Calculated properties

Task: estimate the DFT-r2SCAN result for La₂CoCuGa₆ in #99.
Answer: volume 19.0 Å³/atom

Task: estimate the DFT-r2SCAN result for Y₃Pd in #62.
Answer: volume 28.2 Å³/atom

Task: estimate the r2SCAN+rVV10 result for B11 TiAu.
Answer: volume 16.6 Å³/atom
In experiments on TiAu (Pm-3m), the volume is 17.23 Å³/atom (diffraction).

Q: What does PBE0 give for Cd(HF)(AsF₆)₂ in #14?
A: The volume is 14.1 Å³/atom.
In the lab, it shows a volume of 13.16 Å³/atom (200 K, diffraction).